* orthorhombic Al2PbO4 (Ama2): r²SCAN average volume per atom 14.2 Å^3/atom [experimental value: volume = 14.14 Å³/atom (diffraction)]
* orthorhombic Ga2Au3Sr (Pnma), no spin: r²SCAN average volume per atom 21.1 Å^3/atom
* Mo2Zr Laves phase: r²SCAN average volume per atom 18.3 Å^3/atom [experimental value: volume = 18.20 Å³/atom (diffraction)]
* rhombohedral TiSnB2O6 (R-3): r²SCAN average volume per atom 11.1 Å^3/atom
* orthorhombic ordered Sr0.75Ca0.25S (Cmmm): r²SCAN average volume per atom 26.5 Å^3/atom
* triclinic CaB4O6F2 (P-1): r2SCAN+rVV10 average volume per atom 11.3 Å^3/atom
* rhombohedral ScBiTe3 (R3m): r2SCAN+rVV10 average volume per atom 32.3 Å^3/atom
* orthorhombic Ga2PbBr4 (Cmmm): r2SCAN+rVV10 average volume per atom 33.4 Å^3/atom